First-principles data

- SrMg2Sb2 (P-3m1): DFT-PBEsol cell volume per atom 29.6 Å3/atom [expt.: volume = 29.96 Å³/atom (diffraction)]
- Cs2Al2Sb2S (C2/m): PBEsol+D3(BJ) cell volume per atom 31.2 Å3/atom
- BiCs₄AsSb₄ (Fmm2, No. 42): hybrid DFT (HSE06) cell volume per atom 49.7 Å3/atom
- Cu2SnTe3 (Imm2), +1.6% biaxial strain in the (001) plane: DFT (r2SCAN) cell volume per atom 29.1 Å3/atom
- ZrInSeS (R3m): DFT-PBEsol cell volume per atom 22.6 Å3/atom
- strontium aluminum niobate (I4/m, No. 87): Hartree-Fock (remark: doubtful) cell volume per atom 11.8 Å3/atom
- FeTi₄ (I4/m, No. 87): r²SCAN+rVV10 cell volume per atom 15.2 Å3/atom
- W₃Ta (P4/nmm, No. 129): optB86b-vdW cell volume per atom 16.3 Å3/atom
- Mg₇CdO₈ (P3m1, No. 156): hybrid DFT (HSE06) cell volume per atom 12.3 Å3/atom
- Cu₃ScY₂O₆ (C2/m, No. 12): MACE-MPA-0 (machine-learned potential) cell volume per atom 14.9 Å3/atom
- Cu3PS4 (P-43m): DFT (r2SCAN) cell volume per atom 17.2 Å3/atom [expt.: Cu3PS4 (Pmn21): volume = 17.52 Å³/atom (diffraction)]
- Au3BiTe4 (C2/m): hybrid DFT (HSE06) cell volume per atom 27.7 Å3/atom
- CuBa₂O₂Cl (R3̄m, No. 166): HISS cell volume per atom 24.8 Å3/atom [expt.: volume = 24.99 Å³/atom (diffraction)]
- KIO3 (Pmn21): hybrid DFT (HSE06) cell volume per atom 18.3 Å3/atom [expt.: KIO3 (P1): volume = 17.76 Å³/atom (diffraction)]
- Zr5TiN6 (P-3m1): DFT (LDA) cell volume per atom 11.2 Å3/atom
- Sn₂Sb₂Se₅ (Cm, No. 8): MACE-MPA-0 (machine-learned potential) cell volume per atom 29.7 Å3/atom
- AuScTe₂ (R3̄m, No. 166): BLYP cell volume per atom 35.7 Å3/atom
- Ba₂SeS₂ (C2/m, No. 12): DFT-PBEsol cell volume per atom 29.9 Å3/atom
- PdTaGeSi (Pmn2₁, No. 31): HSE12 cell volume per atom 15.9 Å3/atom
- titanium(IV) telluride (P6₃mc, No. 186): DFT (LDA) cell volume per atom 24.9 Å3/atom [expt.: TiTe2 (P-3m1): volume = 26.76 Å³/atom (diffraction)]
- monoclinic tungsten diphosphide, -3% (100) biaxial strain: PET-OMat-S (machine-learned potential) cell volume per atom 14.3 Å3/atom [expt.: unstrained WP2 (C2/m): volume = 14.60 Å³/atom (diffraction)]
- HgCaC₄N₄S₄ (I4̄, No. 82): DFT-PBEsol cell volume per atom 20.5 Å3/atom
- Al₂SrH₂ (P3̄m1, No. 164): PET-OMat-S (machine-learned potential) cell volume per atom 16.7 Å3/atom [expt.: volume = 16.75 Å³/atom (diffraction)]
- NiAs-type baria, -1% (112̄0) biaxial strain: DFT (r2SCAN) cell volume per atom 20.3 Å3/atom